At the PBEsol+U level, the Ni_C defect in orthorhombic Si2CN4 (space group Aea2) (with 12.5% nickel) shows a calculated max. energy gap near EF of 2.672 eV and a calculated E_LUMO − E_HOMO of 1.630 eV.

At the DD-RSH-CAM level, a neutral N vacancy (site 3 of 4) in InAlN2 (space group Pmn21) (32-atom cell) shows a calculated max. energy gap near EF of 2.058 eV and a maximum atom-resolved spin moment of 0.032 μB. In the lab, Al0.5In0.5N (alloy, wurtzite, P63mc) shows an optical gap of 2.56 eV (film, sputtered on sapphire, degenerate n-type 10^20-10^21 cm-3, Burstein-Moss shifted).

At the HSE06 level, monoclinic Cu2SiS3 (space group Cc) shows a calculated max. energy gap near EF of 2.518 eV and a calculated E_LUMO − E_HOMO of 2.518 eV. When it is measured, the band gap is 2.56 eV (powder).

According to RS-DDH, tetragonal scheelite bismuth orthovanadate (space group I41/a) has a calculated max. energy gap near EF of 3.493 eV and a calculated E_LUMO − E_HOMO of 3.493 eV.